Simulation summary

According to DFT-r2SCAN, TiSi in Cmmm has a shear modulus G of 52 GPa and an elastic modulus of 138 GPa. When TiSi (Pnma) is measured, the Young's modulus is 255 GPa (polycrystal, nanoindentation at 50 mN).
At the r²SCAN+rVV10 level, monoclinic Mo₅O₁₄Cl₂ in Pc shows a density of 4.10 g/cm³, an energy relative to competing phases of 19 meV/atom and an atomisation energy per atom of 5.43 eV/atom.
At the DFT-r2SCAN level, cubic CeNi₄Pb in F4̄3m shows a mean atomic volume of 15.0 A^3/atom.
At the DFT-r2SCAN level, ZnCrF6 in R-3 shows a net magnetization of 0.25 Bohr magnetons per atom.
At the DFT-PBE level, hexagonal KOs₂O₆ in P6₃/mmc shows a density of 6.57 g/cm³, an energy relative to competing phases of 83 meV/atom, an atomisation energy per atom of 5.20 eV/atom and a DOS at EF of 0.42 per eV per atom.
According to DFT-r2SCAN, monoclinic Cs₂AgF₅ in C2/m has a calculated min. direct gap of 1.44 eV.
At the DFT-PBE level, trigonal Sc₃TiVSi₃ in P3̄1m shows a density of 3.88 g/cm³, an energy relative to competing phases of 30 meV/atom, an atomisation energy per atom of 5.31 eV/atom and a DOS at EF of 0.66 per eV per atom.
At the DFT-r2SCAN level, cubic He₂MnMoF₆ in Fm3̄m shows a largest local moment of 4.17 μB, a magnetic polarization J of 0.26 T and an energy advantage of parallel spin alignment over the best alternative arrangement of -12.7 meV per magnetic atom.
At the r²SCANh level, triclinic Cu₈B₂₄S₁₃ in P1 shows a mean atomic volume of 12.4 A^3/atom.
According to DFT-PBE, rhombohedral La₂Ga₂Br in R3̄m has a mean atomic volume of 26.7 A^3/atom.
At the r²SCAN+rVV10 level, Cs4Si5P4S6 in I-4 shows a mean atomic volume of 27.8 A^3/atom.
At the r²SCAN+rVV10 level, trigonal Al₄V₂O₁₁ in P321 shows a shear modulus G of 55 GPa and an elastic modulus of 133 GPa.
According to DFT-PBEsol, ScMgPdCu in P4/nmm has a mean atomic volume of 16.3 A^3/atom.
At the DFT-r2SCAN level, orthorhombic lanthanum cobaltite (LaCoO₃) in Imma (non-spin-polarized) shows a mean atomic volume of 11.0 A^3/atom. In experiments on LaCoO3 (Pm-3m), the volume is 11.15 Å³/atom (diffraction).
According to r²SCAN+U, monoclinic NaFeVO₄ in Pc has a net magnetization of 0.00 Bohr magnetons per atom.
At the DFT-r2SCAN level, cubic Ni₃InH in Pm3̄m (element: H) shows an energy above hull after full H removal of 71 meV/atom.
According to HSE06+D3, tetragonal yttrium oxyiodide (YOI) in P4/nmm has a net magnetization of 0.00 Bohr magnetons per atom.
According to DFT-r2SCAN, LiLaSnP2 in P21/m has a net magnetization of 0.00 Bohr magnetons per atom.
At the DFT-r2SCAN level, cubic KBaBi₄ in F4̄3m shows a net magnetization of 0.00 Bohr magnetons per atom.
According to r²SCAN+rVV10, triclinic Pd(AsF₆)₂ in P1̄ has a net magnetization of 0.00 Bohr magnetons per atom.
According to DFT-r2SCAN, alpha-lithium aluminate in R3̄m has a net magnetization of 0.00 Bohr magnetons per atom.
At the r²SCAN+U level, trigonal Cr₂CCl₂ in P3̄m1 shows a calculated min. direct gap of 1.68 eV.
According to G0W0 from r²SCAN, ilmenite-type zinc metatitanate in R3̄ has a calculated minimum direct gap minus fundamental gap from G0W0, excluding exciton binding of 0.02 eV.
According to PBEsol, at 300 K with vibrations, triclinic Na₂ZrGe₂O₇ in P1̄ has a finite-temperature volume V at room temperature (DFT-PBEsol, vibrations included) of 13.67 A^3/atom.